1. MnFe6Co (P4/mmm): DFT-PBE K0 194 GPa
2. monoclinic Sc2GaAlO6 (scandium gallium aluminum oxide) (Cm, no. 8): MACE-MPA-0 (machine-learned potential) isotropic shear modulus μ (Hill approximation) 63.93 GPa, Young's modulus E in the Hill approximation 164.4 GPa
3. orthorhombic BST50 (Pmm2, no. 25), under uniaxial strain of +0.8% in the [001] direction: SCAN calculated Eg^dir 2.641 eV [observed: BaSrTi2O6 (alloy, Pm-3m): smallest direct gap 3.96 eV (film, optical transmittance)]
4. trigonal In2BP3 (P3m1, no. 156): rev-vdW-DF2 density of states within about 0.2 eV of the Fermi energy 0.030 states/eV per atom